How well do first-principles methods describe CePtIn (P-62m)?

Lattice constant a. Calculations give 7.489 Å with DFT (PBEsol) and 7.409 Å with DFT (LDA). In the lab it is 7.653 Å.

Band gap. Calculations give 0.00 eV with DFT (LDA), 0.00 eV with TM, 0.00 eV with OFR2, 0.00 eV with RPBE+SOC, 0.00 eV with hybrid DFT (HSE06), 0.00 eV with DFT (PBE), 0.00 eV with DFT (r2SCAN) and 0.00 eV with DFT (PBEsol). Experiment gives 0 eV (a metal, no gap).

Lattice constant c. Calculations give 4.035 Å with DFT (LDA) and 4.058 Å with DFT (PBEsol). Experiment gives 4.068 Å.